At the DFT-PBE level, Ga2ScN3 [P63mc] (+2.4% uniaxial strain along [11-20]) shows a lattice parameter along the a axis of 3.319 Å, a lattice parameter c of 15.91 Å, a ρ of 4.880 g/cc, a mean nearest-neighbour (NN) spacing of 1.993 Å, a shortest center-to-vertex distance in the Ga coordination polyhedron of 1.966 Å and a d<sub>max</sub> from Ga to its first coordination shell of 2.029 Å.

According to DFT-PBEsol, TiAlPbLaO<sub>6</sub> [F-43m] has an E<sub>form</sub> of -2.91 eV per atom.

At the SevenNet-l3i5 (machine-learned potential) level, Cd<sub>3</sub>Ni<sub>4</sub>Si<sub>3</sub> [Pm] shows a Hill shear modulus of 36.43 GPa and a VRH-averaged elastic modulus E of 97.45 GPa.

According to HSEsol, a 2D sheet of ZrSe<sub>2</sub> has a theoretical VBM–CBM gap of 1.24 eV.

According to DFT-PBE, NdCuO2 [R-3m] has a V/N of 17.2 A^3/atom. Experiment gives NdCuO2 (R-3m) a volume of 16.99 Å³/atom (diffraction).

According to SevenNet-0+D3(BJ) (machine-learned potential), AlGa<sub>4</sub>PAs<sub>4</sub> [R3m] (+1% biaxial strain in the (0001) plane) has a strain energy per atom of 1.727 meV/atom and a mean in-plane stress σ<sub>∥</sub> (positive = tensile) of 1.236 GPa.

At the DFT (LDA) level, Mo<sub>4</sub>S<sub>3</sub>Se<sub>2</sub>Te<sub>3</sub> [Pm] (+2% biaxial strain in the (001) plane) (remark: doubtful) shows an average electron effective mass of 0.61 m0.

At the DFT-r2SCAN level, SnSiO<sub>4</sub> [P2<sub>1</sub>/c] (+2.4% biaxial strain in the (001) plane, other dimensions held) shows a mean nearest-neighbour (NN) spacing of 1.833 Å, a shortest center-to-vertex distance in the O coordination polyhedron of 1.764 Å and a d<sub>max</sub> from O to its first coordination shell of 2.107 Å.

At the PW91 level, ScAlO3 [R3c] shows a theoretical E<sub>g</sub>^dir of 4.789 eV.

At the MACE-MPA-0 (machine-learned potential) level, Ni<sub>2</sub>CoMg<sub>6</sub> [P2] (+2% biaxial strain in the (001) plane, other dimensions held) shows a strain energy per atom of 5.952 meV/atom and a mean in-plane stress σ<sub>∥</sub> (positive = tensile) of 2.636 GPa.

According to GFN1-xTB (tight binding), NbMoSe<sub>4</sub> [P-6m2] (+1.6% biaxial strain in the (0001) plane) has an electronic density of states near the Fermi level (within about 0.2 eV) of 0.831 states/eV per atom, a strain energy per atom of 4.289 meV/atom and a mean in-plane stress σ<sub>∥</sub> (positive = tensile) of 2.108 GPa.

At the vdW-DF-cx level, NbZnLiO<sub>4</sub> [P4<sub>1</sub>22] (+1.6% uniaxial strain along [001]) (remark: doubtful) shows a harmonic mean of the directional hole effective masses of 2.696 m0.

According to DFT-PBE, half-Heusler MnPtSn [F-43m] has a theoretical VBM–CBM gap of 0.00 eV.

According to DFT-PBEsol, Sn<sub>2</sub>Ti<sub>2</sub>CeSb [P4mm] (on the lattice of CeTi2Ge2Sb) has an electronic density of states near the Fermi level (within about 0.2 eV) of 1.756 states/eV per atom, a spin polarisation of the electronic states near the Fermi level of 36.67 % and a largest local magnetic moment (spin contribution) of 0.522 μB.

At the DFT-PBEsol level, AlMn<sub>2</sub>B<sub>2</sub> MAB phase (remark: doubtful: it includes the strain energy of another functional's geometry) shows an E<sub>form</sub> of -0.50 eV per atom.

According to DFT-PBE, Ti<sub>2</sub>SrBaO<sub>6</sub> [Fm-3m] (+1% biaxial strain in the (110) plane) has a theoretical VBM–CBM gap of 1.68 eV. When Ba0.5Sr0.5TiO3 (alloy, Pm-3m) is measured, the optical gap is 3.2 eV (film, spin-coated at 8000 rpm on Si, annealed at 850 C, Tauc plot from reflectance).